{"compound": "CuLi3Se2", "space_group": "Ibam", "method": "r2SCAN shifted to the HSE06 gap", "refractive index for 589 nm light polarised parallel to the a-axis": 2.27, "refractive index for 589 nm light polarised parallel to the b-axis": 2.26, "refractive index n_c at 589 nm": 2.27}
{"compound": "FeNiNa2F7 weberite", "method": "r2SCAN+U shifted to the HSE06 gap", "photon energy at which the direct absorption coefficient reaches 1 μm⁻¹ [eV]": 4.43, "calculated blueshift of the absorption onset from the bandgap [eV]": 0.71, "photon energy at which the direct absorption coefficient reaches 10 μm⁻¹ [eV]": 5.29, "direct absorption coefficient at 589 nm [per μm]": 0.00, "ideal solar cell efficiency for a 0.5 μm thick absorber with direct absorption only [%]": 0.1}
{"compound": "ThAuCsSe3", "space_group": "Cmcm", "method": "r2SCAN+rVV10", "number of 5p electrons per cesium atom in filled states": 6.0, "centre of gravity of the occupied Cs 5p states with respect to the top of the valence band [eV]": -8.19, "number of 5d electrons per gold atom in filled states": 9.6, "centre of gravity of the occupied Au 5d states with respect to the top of the valence band [eV]": -3.52, "number of 6d electrons per thorium atom in filled states": 2.4, "number of 5f electrons per thorium atom in filled states": 0.7}
{"compound": "WZnMg2N4", "space_group": "I-42m", "method": "r2SCAN", "conduction-band effective mass parallel to the ab plane [m0]": 0.37, "electron effective mass m_e* along the c direction [m0]": 3.8}
{"compound": "Cu6ZrSi2", "space_group": "P4/mmm", "method": "r2SCAN", "volume per atom [Å³/atom]": 13.1}
{"compound": "Mo5W2", "space_group": "C2/m", "method": "r2SCAN", "bulk modulus K [GPa]": 286}
{"compound": "MgTe", "space_group": "Cmcm", "expt.": "MgTe (P63mc): volume 32.42 Å³/atom (diffraction)", "method": "r2SCAN+rVV10", "volume per atom [Å³/atom]": 36.8}
{"compound": "Ni4HfMg3", "space_group": "P4/mmm", "method": "r2SCAN", "plasma frequency ω_p [eV]": 3.91, "root-mean-square Fermi velocity [×10⁵ m/s]": 4.53, "electrical resistivity times electron MFP [×10⁻¹⁶ Ω m²]": 15.7, "lowest plasma frequency ω_p [eV]": 2.63, "max. plasma freq. [eV]": 4.42, "ρ × λ (best axis) [×10⁻¹⁶ Ω m²]": 12.8}